{"compound": "K2TlSbCl6", "space_group": "R3", "method": "r²SCAN+rVV10", "3p-projected electron count per K site in the occupied bands": 6.0, "occupied K 3p band centre relative to the VBM [eV]": -12.78, "6s-projected electron count per Tl site in the occupied bands": 1.9, "occupied Tl 6s band centre relative to the VBM [eV]": -3.74, "6p-projected electron count per Tl site in the occupied bands": 0.8, "5s-projected electron count per Sb site in the occupied bands": 1.9}
{"compound": "CmFe2AsN", "space_group": "Cmcm, orthorhombic", "method": "DFT-r2SCAN", "average Bader charge of Cm [e]": 1.66, "average Bader charge of Fe [e]": 0.52, "average Bader charge of As [e]": -1.07, "average Bader charge of N [e]": -1.63}
{"compound": "YbFeGe", "space_group": "C2/m, monoclinic", "experiment": "volume = 18.36 Å³/atom (diffraction)", "method": "DFT-r2SCAN", "cell volume per atom [A^3/atom]": 19.5}
{"compound": "Y5Rh2O12", "space_group": "C2/m, monoclinic", "method": "DFT-HSE06", "theoretical bandgap energy [eV]": 0.79}
{"compound": "L21 Ru2TiGe", "method": "DFT-r2SCAN", "rigidity modulus [GPa]": 133, "E [GPa]": 339, "Poisson coefficient": 0.27, "theoretical density [g/cm3]": 9.73, "bulk modulus [GPa]": 250, "universal anisotropic index": 0.03}
{"compound": "OsSbTe", "space_group": "P21/c", "method": "r²SCAN + SOC", "Eg (r2SCAN+SOC) [eV]": 0.92}
{"compound": "TiNi6Pd", "space_group": "P4/mmm, tetragonal", "method": "DFT-r2SCAN", "distance between nearest nickel atoms [Å]": 2.51, "minimum titanium–nickel bond distance d_min [Å]": 2.52, "minimum nickel–palladium bond distance d_min [Å]": 2.54}
{"compound": "TmRh3B2", "space_group": "P6/mmm", "method": "DFT-r2SCAN", "average atomic basin volume of thulium from Bader analysis [Å3]": 14.2, "average atomic basin volume of rhodium from Bader analysis [Å3]": 15.9, "average atomic basin volume of boron from Bader analysis [Å3]": 7.8}
{"compound": "PaS2Br2", "space_group": "C2/m, monoclinic", "method": "r²SCAN+rVV10", "ΔHf [eV atom⁻¹]": -1.44}
{"compound": "Sc6SnS4", "space_group": "Cmcm, orthorhombic", "method": "DFT-r2SCAN", "Drude plasma frequency [eV]": 2.33, "rms band velocity at the Fermi level [×10⁵ m/s]": 2.74, "bulk resistivity × electron mean free path [×10⁻¹⁶ Ω m²]": 28.0, "ωp,min [eV]": 1.94, "maximum Drude plasma frequency [eV]": 2.90, "resistivity × MFP along the best axis [×10⁻¹⁶ Ω m²]": 19.2}
{"compound": "La2Ru2Si2C", "space_group": "C2/m, monoclinic", "method": "DFT-r2SCAN", "reflectance at 450 nm [%]": 43, "reflectance at 550 nm [%]": 45, "reflectance at 633 nm [%]": 44, "reflectance at 650 nm [%]": 44}
{"compound": "La4AsTeSe2", "space_group": "P2/m", "method": "r²SCAN+rVV10", "interband imaginary permittivity ε″ at 3 eV": 3.9, "interband imaginary permittivity ε″ at 5 eV": 8.5}